Calculated properties

According to HSE06, monoclinic CaV4O8 (space group #12) has a computed least direct gap of 0.74 eV.
According to r2SCAN, YCu4In6 (space group I-42m) has a bulk modulus of 79 GPa.
At the r2SCAN+rVV10 level, SrCaLa2Se4 (space group P2/m) shows a plasma frequency of 3.62 eV, a rms Fermi velocity of 5.70 ×10⁵ m/s, a resistivity times mean free path of 22.5 ×10⁻¹⁶ Ω m², a lowest plasma frequency of 3.15 eV, a highest plasma frequency of 3.90 eV and a resistivity times mean free path along best axis of 19.8 ×10⁻¹⁶ Ω m².
According to r2SCAN, hexagonal Zr6AlSb2 (space group #189) has a reflectance (450 nm) of 45 %, a reflectance (550 nm) of 46 %, a reflectance (633 nm) of 60 % and a reflectance (650 nm) of 60 %.
At the r2SCAN level, NiSbS (space group P213) shows a mean Bader charge (Ni) of 0.17 e, a mean Bader charge (Sb) of 0.64 e and a mean Bader charge (S) of -0.81 e.
According to r2SCAN, tetragonal Ti5Ru4Rh (space group #123) has an electrons per atom (filled shells, Ti 3d) of 2.7, a band centre from the Fermi level (filled shells, Ti 3d) of -2.94 eV, an electrons per atom (filled shells, Ru 4d) of 7.4, a band centre from the Fermi level (filled shells, Ru 4d) of -3.23 eV, an electrons per atom (filled shells, Rh 4d) of 8.3 and a band centre from the Fermi level (filled shells, Rh 4d) of -3.72 eV.
According to r2SCAN, orthorhombic Ni3P (space group #63) has a mean Bader charge (Ni) of 0.13 e and a mean Bader charge (P) of -0.39 e.
According to r2SCAN, triclinic SrAgF6 (space group #2) has a bulk over shear modulus of 2.03, a longitudinal sound speed of 4.05 km/s, a transverse sound speed of 2.21 km/s, a mean sound speed of 2.46 km/s, a Debye temperature of 312 K and a minimum lattice thermal conductivity of 0.85 W/(m K).
At the r2SCAN level, LaPdPtGa (space group P-3m1) shows a states at the Fermi level per eV per atom of its element (La 5d) of 0.53, a states at the Fermi level per eV per atom of its element (La 4f) of 0.082, a states at the Fermi level per eV per atom of its element (Pd 4d) of 0.16, a states at the Fermi level per eV per atom of its element (Pt 5d) of 0.15, a states at the Fermi level per eV per atom of its element (Ga 4s) of 0.048 and a states at the Fermi level per eV per atom of its element (Ga 4p) of 0.56.
At the r2SCAN level, tetragonal SrPd2SbAs (space group #129) shows a formation energy of -0.8 eV/atom.
At the r2SCAN level, tetragonal Ba2LaMg (space group #99) shows an interband ε2 (3 eV) of 5.1 and an interband ε2 (5 eV) of 2.5.
At the r2SCAN+rVV10 level, monoclinic C2H3AgN6O2 (space group #14) shows an electrons per atom (filled shells, N 2p) of 2.9, a band centre from the valence band top (filled shells, N 2p) of -5.40 eV, an electrons per atom (filled shells, H 1s) of 0.7 and a band centre from the valence band top (filled shells, H 1s) of -6.03 eV.
According to r2SCAN+rVV10, BaCa3Se4 (space group P63/mmc) has an electrons per atom (filled shells, Ba 5p) of 6.0, a band centre from the valence band top (filled shells, Ba 5p) of -12.42 eV, an electrons per atom (filled shells, Se 4p) of 5.4 and a band centre from the valence band top (filled shells, Se 4p) of -1.49 eV.
According to r2SCAN+rVV10, trigonal Lu3SCl7 (space group #156) has a quadrupole coupling size (S) of 0.250 MHz and a highest NQR line (S) of 0.125 MHz.
According to HSE06, orthorhombic Rb2CoBr4 (space group #62) has a sizes of the largest moments within atomic spheres (Co) of 2.59 μB.
At the r2SCAN level, tetragonal Ta2WCo9 (space group #123) shows a states at the Fermi level of 0.47 per eV per atom.
According to r2SCAN, rhombohedral Mg4Pd2Ag (space group #166) has a wavelength (dip in reflectance) of 430 nm and a reflectance (dip in reflectance) of 53 %.
According to r2SCAN, tetragonal Au5In4Sn (space group #87) has a mean Bader charge (Au) of -0.78 e, a mean Bader charge (In) of 0.78 e and a mean Bader charge (Sn) of 0.78 e.
According to r2SCAN, monoclinic SrCu3Sb2 (space group #12) has a field gradient Vzz (Sr) of -0.53 ×10²¹ V/m², a field gradient's asymmetry (Sr) of 0.83, a quadrupole coupling size (Sr) of 3.94 MHz and a highest NQR line (Sr) of 0.618 MHz.
According to r2SCAN, tetragonal ordered BaMg0.2Zn0.8 (space group #123) has a computed band gap of 0.0 eV.
At the r2SCAN level, Mn5Rh6Al (space group Immm) shows a states at the Fermi level per eV per atom of its element (Mn 3d) of 0.28, a states at the Fermi level per eV per atom of its element (Rh 4d) of 0.53 and a states at the Fermi level per eV per atom of its element (Al 3p) of 0.22.
At the r2SCAN level, orthorhombic Sm3Ru (space group #62) shows an electrons per atom (filled shells, Sm 5d) of 2.1, a band centre from the Fermi level (filled shells, Sm 5d) of -1.60 eV, an electrons per atom (filled shells, Ru 4d) of 7.5 and a band centre from the Fermi level (filled shells, Ru 4d) of -2.02 eV.
At the r2SCAN+rVV10 level, LaCu2Sb2O4Te2 (space group I4/mmm) shows a field gradient Vzz (La) of -16.0 ×10²¹ V/m², a field gradient's asymmetry (La) of 0.00, a quadrupole coupling size (La) of 79.5 MHz, a highest NQR line (La) of 17.0 MHz, a field gradient Vzz (Cu) of 0.68 ×10²¹ V/m² and a field gradient's asymmetry (Cu) of 0.00.
According to r2SCAN, tetragonal LaCoRuSi2 (space group #119) has a states at the Fermi level of 0.56 per eV per atom.
At the r2SCAN level, tetragonal Ca2Fe6P5 (space group #139) shows a field gradient Vzz (Ca) of 0.76 ×10²¹ V/m², a field gradient's asymmetry (Ca) of 0.95, a quadrupole coupling size (Ca) of 0.749 MHz and a highest NQR line (Ca) of 0.145 MHz.
According to r2SCAN, Zr4RhSi (space group I422) has an interband ε2 (0.5 eV) of 107, an interband ε2 (0.75 eV) of 67, an interband ε2 (1 eV) of 51, an interband ε2 (1.25 eV) of 42, an interband ε2 (1.5 eV) of 37 and an interband ε2 (2 eV) of 19.
At the r2SCAN level, ZrPt2In7 (space group I4/mmm) shows a colour CIELAB (L*) of 81, a colour CIELAB (a*) of -3, a colour CIELAB (b*) of 2 and a colour CIELAB (C*) of 4.
At the r2SCAN level, Cd6SnO8 (space group Fm-3m) shows an electron density of states mass of 0.19 m_e, an effective density of conduction states at 300 K of 2.1e+18 per cm³, a distance to the next conduction band of 4.17 eV, a hole mass of 1.1 m_e, a hole density of states mass of 3.2 m_e and an effective density of valence states at 300 K of 1.5e+20 per cm³.
At the r2SCAN+rVV10 level, C6H12F6O8S4Sr (space group C2/c) shows a mean Bader charge (Sr) of 1.72 e, a mean Bader charge (H) of 0.10 e, a mean Bader charge (C) of 0.47 e, a mean Bader charge (O) of -1.40 e, a mean Bader charge (S) of 2.38 e and a mean Bader charge (F) of -0.67 e.
According to r2SCAN, monoclinic AgRuF7 (space group #14) has an electron mass (along b) of 0.88 m_e.
At the r2SCAN level, Sc2MnRh5B2 (space group P4/mbm) shows a volume of 13 Å³/atom. In the lab, it shows a volume of 13.43 Å³/atom (diffraction).
At the r2SCAN+rVV10 level, monoclinic ScBr2Cl (space group #12) shows a hole density of states mass of 1.4 m_e, an effective density of valence states at 300 K of 4.2e+19 per cm³ and a distance to the next valence band of 0.28 eV.